Computed values

hexagonal FeCo2Ni in P-6m2, #187
functional: PET-OMat-S (machine-learned potential)
volume per atom: 10.8 Å³ per atom

AuGaSeTe in P-3m1
functional: PBE+D3(BJ)
volume per atom: 24.7 Å³ per atom

zinc-blende indium antimonide
functional: GGA-PBE
volume per atom: 36.2 Å³ per atom
measured: volume 33.98 Å³/atom (diffraction)

scheelite thorium germanate, biaxial ε∥ = +1.5%, (001) plane
functional: DFT-LDA
volume per atom: 12.7 Å³ per atom
measured: unstrained ThGeO4 (I41/amd): volume 14.24 Å³/atom (diffraction)